MACE-MPA-0 (machine-learned potential) run on TiNbCN in P4/mmm (remark: without LO-TO splitting) finished: top zone-centre optical mode = 531 cm-1
r2SCAN meta-GGA run on Pb2ZrTiO6 in Pmm2, #25, started as Pm finished: V/N = 13.8 Å³ per atom
HSE06@PBE run on 8H-ZnS in P63mc, #186 finished: calculated bandgap energy = 3.43 eV; vs expt.: band gap 3.83 eV (8H)
PBE0@PBE run on InGaAl2N4 in P3m1, #156 finished: calculated minimum direct band gap = 2.728 eV
DFT (PBE) run on Er4PrCo6Sn11 in Cmmm, #65 finished: unit-cell edge length a = 14.38 Å, b-axis length = 15.09 Å, lattice constant c = 4.240 Å
PBEsol+D3(BJ) run on Si4GeC3 in Cm, #8, +1.5% uniaxial strain along [010] finished: DOS near E_F (about ±0.2 eV) = 0.117 states/eV per atom
MACE-MPA-0 (machine-learned potential) run on cubic K2SiF6 in Fm-3m, #225, +1.5% uniaxial strain along [111] finished: V/N = 16.1 Å³ per atom; vs expt.: unstrained K2SiF6 (Fm-3m): volume 14.47 Å³/atom (diffraction)
PET-OMAD-S (machine-learned potential) run on WSiAs in P4/nmm, #129, on the lattice of NbSiAs (remark: without LO-TO splitting) finished: top zone-centre optical mode = 446 cm-1
DFT (PBEsol) run on MnTe2 in Pa-3 finished: magnetic moment per atom = 0.99 μB/atom
DFT-LDA run on LiCuPbN2 in P-4m2, #115, at 12 GPa (remark: doubtful) finished: DOS near E_F (about ±0.2 eV) = 0.084 states/eV per atom
DFT (PBE) run on NaAuF4 in I4/mcm, -1% biaxial strain in the (110) plane finished: E_strain = 0.672 meV/atom, mean biaxial stress (tension positive) = -0.664 GPa
WC run on TaZr2TiSi8 in Amm2, #38 finished: DOS near E_F (about ±0.4 eV) = 0.386 states/eV per atom